SNF (P-421c): calculated and measured properties

Lattice constant a: calculated: r2SCAN+D3(BJ) 9.09 Å | measured: 9.193 Å (structure refinement)
Lattice constant c: calculated: r2SCAN+D3(BJ) 4.183 Å | measured: 4.299 Å (single crystal, X-ray diffraction)
Density: calculated: r2SCAN+D4 2.49 g/cm³; r2SCAN+D3(BJ) 2.501 g/cm³ | measured: 2.326 g/cm³